* Pt₂TiZrSi₂ [Pmn2₁]: r2SCAN formation energy per atom -1.15 eV/atom
* L21 Co₂CrSi(110) surface, thickness t = 5.9 Å: PBEsol electronic density of states near the Fermi level (within about 0.2 eV) 1.161 states/eV per atom, spin polarization P close to the Fermi level 51.14 %, maximum spin magnetic moment on a single atom 2.494 μ_B
* Zn₂PBr [R3m]: r2SCAN (remark: doubtful: the gap is so narrow that the bands may be inverted) directional harmonic mean hole mass ⟨1/m_h*⟩⁻¹ 0.242 mₑ
* zircon-type HfSiO₄: LAK formation energy per atom -3.55 eV/atom; vs experiment: formation enthalpy = -2050 kJ/mol, or -3.542 eV/atom (powder, 298 K, drop solution calorimetry)
* Ni₃TeP₃Cl₃ [R3], two-dimensional crystal, 1-layer-thick film: PBE+D3(BJ) mean NN distance 2.248 Å, thickness excluding van der Waals radii 4.491 Å, unit-cell parameter a 5.772 Å
* MoGeSi(100) surface [I4mm], thickness t = 11.4 Å: PBE (remark: doubtful: it includes the strain energy of another functional's geometry) surface energy 2.25 J m-2
* PtPdNi2 [Pmmm], (110) surface, 4.3 Å film: MACE-MPA-0 (machine-learned potential) surface energy 1.58 J m-2
* Ga₂In₂Se₃Te [P3m1], Sb atom occupying a Se lattice site (Sb_Se) (site 1 of 3), substituted fraction x = 1/12: PBE+D3(BJ) unit-cell parameter a 4.008 Å, c lattice constant 16.22 Å, mean dopant–neighbour distance over the 3 closest atoms 2.769 Å, volumetric strain based on volume per atom 0.648 %